{"formula": "LiEuHfF7", "sg": "Cmcm", "xc": "DFT-r2SCAN", "remark": "the magnetic order is undecided", "net spin moment [μB per atom]": 0.70}
{"formula": "MnCo4Ga2Al", "sg": "P4/mmm, No. 123", "xc": "DFT-r2SCAN", "net spin moment [μB per atom]": 0.00}
{"formula": "Zr4N5", "sg": "I4/m, No. 87", "xc": "DFT-r2SCAN", "theoretical band gap Eg [eV]": 0.00}
{"formula": "OsO2", "sg": "C2/m, No. 12", "observed": "OsO2 (P42/mnm): formation enthalpy -70.4 kcal/mol (298 K)", "xc": "DFT-r2SCAN", "ΔEf [eV per atom]": -0.99}
{"formula": "Rb2MgSnS4", "sg": "C2, No. 5", "xc": "r2SCAN+rVV10", "ΔEf [eV per atom]": -1.22}
{"formula": "ScCu4Au", "sg": "P63mc, No. 186", "xc": "DFT-r2SCAN", "ΔEf [eV per atom]": -0.32}
{"formula": "Na4Zr5S11", "sg": "P2/m, No. 10", "xc": "DFT-PBEsol", "ΔEf [eV per atom]": -1.54}
{"formula": "Y4Se5S", "sg": "Pmc21, No. 26", "xc": "DFT-r2SCAN", "volumetric mass density [g/cc]": 5.40, "ΔE vs. competing phases [meV/atom]": 28, "cohesive energy of the solid [eV per atom]": 5.41}
{"formula": "BaFeSi", "sg": "P4/nmm", "case": "no spin", "xc": "r2SCAN+rVV10", "volumetric mass density [g/cc]": 4.55, "cohesive energy of the solid [eV per atom]": 4.15, "density of states at the Fermi level [per eV per atom]": 0.757}
{"formula": "DyMgRhPb", "sg": "F-43m, No. 216", "xc": "DFT-r2SCAN", "ΔEf [eV per atom]": -0.43}
{"formula": "K2NaBiCl6", "sg": "Fm-3m, No. 225", "xc": "HSEsol", "net spin moment [μB per atom]": 0.00}
{"formula": "ZnCrO4", "sg": "Fd-3m, No. 227", "xc": "DFT-r2SCAN", "theoretical minimum vertical gap between the valence and conduction bands [eV]": 2.83}
{"formula": "K2Ta3Se9", "sg": "Cm, No. 8", "xc": "DFT-r2SCAN", "volumetric mass density [g/cc]": 5.15, "ΔE vs. competing phases [meV/atom]": 26, "cohesive energy of the solid [eV per atom]": 4.39, "density of states at the Fermi level [per eV per atom]": 0.18}
{"formula": "CaPb(CO3)2", "sg": "R-3", "xc": "DFT-HSE06", "theoretical minimum vertical gap between the valence and conduction bands [eV]": 5.85}
{"formula": "Fe3Pd2Pt", "sg": "Pmmm", "xc": "DFT-r2SCAN", "volumetric mass density [g/cc]": 11.56, "ΔE vs. competing phases [meV/atom]": 52, "cohesive energy of the solid [eV per atom]": 4.80, "density of states at the Fermi level [per eV per atom]": 0.73}
{"formula": "Ca2LuF7", "sg": "Cmme, No. 67", "xc": "DFT-r2SCAN", "average volume per atom [A^3/atom]": 13.1}
{"formula": "O3-type NaCrO2", "xc": "r2SCAN+U", "largest local moment [Bohr magnetons]": 2.45, "μ_0M_s [T]": 0.00, "energy of the lowest non-ferromagnetic order relative to the ferromagnetic state [meV per magnetic atom]": -19}
{"formula": "MgAl2H8", "sg": "C2, No. 5", "xc": "vdW-DF-cx", "net spin moment [μB per atom]": 0.00}
{"formula": "ThNi4Be5Si4", "sg": "I4/mcm, No. 140", "xc": "DFT-r2SCAN", "ΔEf [eV per atom]": -0.51}
{"formula": "Zr4FeAl2", "sg": "Cmmm, No. 65", "xc": "DFT-r2SCAN", "average volume per atom [A^3/atom]": 19.2}
{"formula": "TaBr4F", "sg": "I4/m, No. 87", "xc": "r2SCAN+rVV10", "ΔEf [eV per atom]": -1.50}
{"formula": "SrRu2Al9", "sg": "P6/mmm, No. 191", "xc": "DFT-r2SCAN", "volumetric mass density [g/cc]": 3.90, "ΔE vs. competing phases [meV/atom]": 50, "cohesive energy of the solid [eV per atom]": 4.34, "density of states at the Fermi level [per eV per atom]": 0.35}
{"formula": "UAs2", "sg": "P4/nmm, No. 129", "xc": "DFT-r2SCAN", "volumetric mass density [g/cc]": 9.80, "ΔE vs. competing phases [meV/atom]": -50, "cohesive energy of the solid [eV per atom]": 4.62, "density of states at the Fermi level [per eV per atom]": 0.46}
{"formula": "MgIn2S4", "sg": "Imma, No. 74", "observed": "MgIn2S4 (Fd-3m): volume 21.80 Å³/atom (diffraction)", "xc": "DFT-PBE", "average volume per atom [A^3/atom]": 21.8}
{"formula": "Ni5V2O8F4", "sg": "P-1, No. 2", "xc": "r2SCAN+rVV10", "volumetric mass density [g/cc]": 4.88, "ΔE vs. competing phases [meV/atom]": 21, "cohesive energy of the solid [eV per atom]": 5.27}
{"formula": "Rb2CoMnO4", "sg": "I-4, No. 82", "case": "double counting: fixed, kelvin: 600", "xc": "PBEsol+DMFT at 600 K with a fixed double counting", "smaller of the magnetic-ion shares of the valence and conduction band edge states in DMFT, taken as 0 when no gap exists or a wide band sets it [%]": 0.0}
{"formula": "FeCoB", "sg": "Fmmm", "xc": "DFT-PBEsol", "phonon-limited resistivity along the most conductive direction at 300 K [μΩ cm]": 12.43, "mean spin polarization of the phonon-limited electrical conductivity [%]": 67, "magnitude of the mean phonon-limited current spin polarization [%]": 67, "largest phonon-limited transport spin polarisation along any direction [%]": 74}
{"formula": "Ag2SrSiS4", "sg": "I-42m", "xc": "an optimally tuned hybrid (PBE-based, with a spin-orbit correction)", "theoretical energy difference ΔEg between the smallest direct and fundamental band gaps using the optimally tuned (OT) hybrid [eV]": 0.59}
{"formula": "CsMgP", "sg": "P4/nmm, No. 129", "xc": "r2SCAN+rVV10", "average volume per atom [A^3/atom]": 28.4}
{"formula": "CaLaMgTaO6", "sg": "Pc, No. 7", "xc": "DFT-r2SCAN", "theoretical minimum vertical gap between the valence and conduction bands [eV]": 4.72}
{"formula": "Mn3Sb2Te2", "sg": "C2/m", "xc": "DFT-PBE", "net spin moment [μB per atom]": 0.00}
{"formula": "U3Co2Ge7", "sg": "Cmmm, No. 65", "xc": "DFT-r2SCAN", "net spin moment [μB per atom]": 0.00}